[GFN1-xTB (tight binding)] Sn2GeSi5 (Pm), +4.5% biaxial strain in the (100) plane, other dimensions held: strain energy per atom = 44.74 meV atom⁻¹, average in-plane stress (tensile positive) = 5.775 GPa
[r²SCAN] ZrMoSi4 (Cmme, No. 67): D_calc = 5.534 g/cc, average nearest-neighbor distance = 2.593 Å, lattice parameter a = 4.643 Å, b = 8.156 Å, unit cell dimension c = 9.494 Å, average of the 10 shortest interatomic distances from the Zr site = 2.780 Å
[MACE-MPA-0 (machine-learned potential)] CuCo2Ni (P4/mmm, No. 123): volume = 11.2 Å^3/atom
[GW (G0W0@PBEsol)] GeSnO4 (Cmmm): calculated band gap = 2.13 eV
[r²SCAN] Mg3Y2Sb4 (P-43m): calculated band gap = 1.32 eV
[MACE-MPA-0+D3(BJ) (machine-learned potential)] 2H-aluminum monophosphide, -3.6% biaxial strain in the (11-20) plane (remark: without LO-TO splitting): highest phonon wavenumber at q = 0 (without LO–TO splitting) = 445 cm^-1
[rev-vdW-DF2] Sn3CdO4 (C2/m, No. 12): average of the 2 shortest interatomic distances from the Cd site = 2.286 Å
[GGA-PBEsol] GeHfO4 (P21/m), +3% uniaxial strain along [100], other dimensions held: strain energy per atom = 4.255 meV atom⁻¹, uniaxial stress (tension positive) = 3.839 GPa
[rev-vdW-DF2] C (R-3m), +2.4% biaxial strain in the (0001) plane: strain energy per atom = 36.55 meV atom⁻¹, average in-plane stress (tensile positive) = 25.70 GPa
[GGA-PBEsol] TiO2 (P3221): volume = 19.7 Å^3/atom [observed: TiO2 (P42/mnm): volume 10.41 Å³/atom (diffraction)]
[rev-vdW-DF2] ordered InTe0.25Se0.375S0.375 (Cm, No. 8): volume = 30.3 Å^3/atom
[SevenNet-0 (machine-learned potential)] FeB-type YNi, +2.25% biaxial strain in the (100) plane: strain energy per atom = 4.260 meV atom⁻¹, average in-plane stress (tensile positive) = 1.489 GPa
[MACE-MPA-0 (machine-learned potential)] W2CGe (P63/mmc, No. 194): formation energy = 0.08 eV per atom
[GGA-PBE] ordered Nb0.5Ta0.5C (R-3m, No. 166): density of electronic states g(E) within roughly 0.2 eV on either side of the Fermi level = 0.336 states/eV per atom, average Fermi velocity = 7.498 10⁵ m/s
[PET-OMat-S (machine-learned potential)] Cd3PSb (Pmm2, No. 25), +1% biaxial strain in the (001) plane: volume = 28.3 Å^3/atom
[GGA-PBE] AuYSeTe (P3m1, No. 156), at 2 GPa: D_calc = 6.981 g/cc, average nearest-neighbor distance = 2.753 Å, average of the 4 shortest interatomic distances from the Y site = 2.858 Å
[r²SCAN] SiS2 (C2): calculated band gap = 2.66 eV
[PW91] RbAgS (I4/mmm, No. 139): me* = 0.48 mₑ
[GGA-PBEsol] Ga2BP3 (Imm2, No. 44): formation energy = -0.29 eV per atom
[GGA-PBEsol] ordered Si0.375Ge0.625 (Pm, No. 6): volume = 21.8 Å^3/atom
[LDA] In5GaN6 (Cm, No. 8), +1.6% uniaxial strain along [001], other dimensions held: average nearest-neighbor distance = 2.073 Å, minimum first-shell coordination distance d_min of N = 1.962 Å, maximum distance from N to its first-shell neighbors = 2.177 Å
[GGA-PBEsol] V2O3 (vanadium trioxide) (R-3m, No. 166), +1.6% biaxial strain in the (0001) plane, other dimensions held: average nearest-neighbor distance = 1.788 Å, minimum first-shell coordination distance d_min of V = 1.788 Å, maximum distance from V to its first-shell neighbors = 1.788 Å
[r²SCAN] TiSi7C8 (P3m1, No. 156): D_calc = 3.313 g/cc, average nearest-neighbor distance = 1.894 Å, lattice parameter a = 3.106 Å, unit cell dimension c = 20.43 Å, average of the 4 shortest interatomic distances from the Ti site = 1.994 Å
[GGA-PBEsol] VS2, sheet: WF = 5.99 eV
[PET-MAD-S 1.6+D3(BJ) (machine-learned potential)] Cs4BiTaCl12 (P-3m1, No. 164): volume = 31.8 Å^3/atom
[LAK] ordered CdSe0.5Te0.5 (P3m1, No. 156): volume = 33.9 Å^3/atom
[AM05] CdHgZnS3 (Imm2, No. 44): me* = 0.10 mₑ
[GGA-PBE] In2Hf2O7 (C2/m, No. 12) (remark: without LO-TO splitting): highest phonon wavenumber at q = 0 (without LO–TO splitting) = 888 cm^-1
[GGA-PBE] NbAg (Cmmm, No. 65): volume = 17.8 Å^3/atom
[GGA-PBE] GaAl2PAs2 (I-4m2, No. 119), +2% biaxial strain in the (001) plane: ε⊥ (normal to the (001) plane) = -1.913 %
[GGA-PBE] Nb2Se5 (I4/mmm, No. 139), at 2 GPa: volume = 38.1 Å^3/atom
[r²SCAN] Ge5Si9 (C2, No. 5), +1.6% biaxial strain in the (001) plane: volume = 21.5 Å^3/atom